Computed values

At the LDA level, 9R Cu shows a V/N of 11.0 A^3/atom. Experiment gives Cu (Fm-3m) a volume of 11.50 Å³/atom (diffraction). At the PBEsol level, Ti₂In (space group No. 63) (biaxially strained by -2.25% in the (001) plane, cell otherwise fixed) shows a frequency of the lowest Γ-point optical mode (negative values denote imaginary frequencies) of 27.98 cm⁻¹. According to LDA, GeIn2Te4 (space group R-3m) (on the lattice of GeBi2Te4) has a computed electronic band gap of 0.00 eV. According to PBEsol, Zn2LaInSi (space group I4mm) has a D(E) averaged from about 0.2 eV below to about 0.2 eV above EF of 0.360 states/eV per atom, a direction-averaged Drude plasma frequency of 3.617 eV, an ωp (basal plane) of 3.925 eV, a c-axis Drude plasma frequency of 2.905 eV, a direction-averaged ρλ of 22.43 10⁻¹⁶ Ω m² and an ab-plane ρ × λ of 19.60 10⁻¹⁶ Ω m².